Computed values

In3AlP4 [P-43m, No. 215] / r2SCAN+rVV10 / volume 24.1 Å³ per atom
Li3AgSn [R3m, No. 160] / r2SCAN+rVV10 / volume 17.2 Å³ per atom
Li4Ni3Ti5O16 [P1, No. 1] / r2SCAN+U+rVV10 / volume 10.2 Å³ per atom
CoGa2Se4 [P-3m1] / r2SCAN+rVV10 / volume 22.1 Å³ per atom
Y2GeP [Cmcm, No. 63] / HSE06 / volume 22.8 Å³ per atom
Hf3C2O [C2/m, No. 12] / r²SCAN / volume 12.3 Å³ per atom
Ti9O2N4 [P-3c1] / r²SCAN / volume 11.1 Å³ per atom
Ce7Ga [Fm-3m, No. 225] / r²SCAN / volume 24.9 Å³ per atom
Sr4Mn3O10 [Cmce] / r2SCAN+U / volume 12.6 Å³ per atom; vs experiment: volume = 12.58 Å³/atom (293 K, diffraction)
Sc5Ge3 [P63/mcm, No. 193] / PBEsol / volume 19.6 Å³ per atom
Cu9Al27As17NSe18 [Pmm2, No. 25] / HSEsol / volume 21.4 Å³ per atom
BaCaGa4O8 [Imm2, No. 44] / r2SCAN+rVV10 / volume 13.8 Å³ per atom; vs experiment: volume = 14.01 Å³/atom (293 K, diffraction)